Calculated properties

Calculations on Sn$_3$CuAu$_2$ (space group R$\bar{3}$c) with r2SCAN yield a DOS near E$_F$ (about ±0.4 eV) of 0.336 states/eV per atom.

Calculations on TaNi$_2$Al$_2$Ge (space group I4/mmm) with r2SCAN yield a DOS near E$_F$ (about ±0.4 eV) of 0.297 states/eV per atom.

With PBEsol, we obtain for Zr$_2$OsSi$_2$ (space group C2/m) a lowest zone-center optical phonon frequency (negative if imaginary) of 108.4 cm^-1.

Calculations on trigonal YOF with rVV10 yield a mean atomic volume of 13.4 A^3/atom. Experimentally, it has a volume of 13.10 Å³/atom (diffraction).

With LDA, we obtain for Ir$_3$Au (space group R$\bar{3}$m) (remark: doubtful: it includes the strain energy of another functional's geometry) a formation enthalpy of 0.19 eV/atom.

With PBEsol, we obtain for an isolated sheet of GeBiSbTe4 (+2.4% biaxial strain in its plane) a strain energy of 7.914 meV/atom and a mean in-plane stress (σ$_{xx}$ + σ$_{yy}$)/2 (negative in compression) of 2.412 N/m.

With HSE06, we obtain for Rb$_2$TeAt$_6$ (space group I4/m) a theoretical minimum vertical band gap of 1.944 eV and a directionally averaged hole effective mass (harmonic mean) of 0.776 m₀.

With r2SCAN, we obtain for Ca$_2$Pd$_2$Zn (space group Immm) a lattice parameter a of 4.247 Å, a cell length b of 5.726 Å, a c lattice constant of 8.724 Å, a mass density of 5.611 g/cc, an avg. NN distance r$_{NN}$ of 2.751 Å and a minimum first-shell coordination distance d$_{min}$ of Ca of 3.012 Å.